First-principles data

Task: estimate the PBE result for the (110) surface plane of FeCoB (iron cobalt boride) in Fmmm, no. 69 (t_film = 7.2 Å).
Answer: magnetic moment 1.07 Bohr magnetons per atom

As measured, ZnO (P63mc) has a volume of 11.90 Å³/atom (298 K, diffraction).
Q: What does rigid-ion Morse (force field) give for wurtzite ZnO in P63mc?
A: The atomic volume is 11.6 Å^3/atom.

Q: What does LDA give for the neutral selenium self-interstitial (Se_i) in Sc2ZrAs2Se2 in Pmmm, no. 47 (relative to the pure elements, supercell of 28 atoms)?
A: The defect formation enthalpy ΔH_f is -0.08 eV.

Task: estimate the PBE result for the (110) surface plane of KInS2 (potassium indium sulfide) in I-42d, no. 122 (t_film = 7.6 Å) (remark: doubtful: it includes the strain energy of another functional's geometry).
Answer: specific surface energy 0.34 J m-2

Experiment gives LiNbO3 (R3c) a volume of 10.63 Å³/atom (293 K, diffraction).
Task: estimate the r²SCAN result for ferroelectric LiNbO3 in R3c.
Answer: atomic volume 10.6 Å^3/atom

Task: estimate the PBE0@PBE result for the (110) surface of GeSi2 in C2/m (11.1 Å film, hydrogen-capped).
Answer: calculated lowest direct bandgap 2.813 eV

Q: What does r2SCAN+D3(BJ)-ATM give for the (100) surface of Nb2MoN3 in Cmcm (13.1 Å film)?
A: The electron work function is 3.89 eV.

Task: estimate the PBE result for the (001) surface plane of rock-salt CaSe in Fm-3m, no. 225 (t_film = 8.9 Å).
Answer: ionization potential (IP) 4.78 eV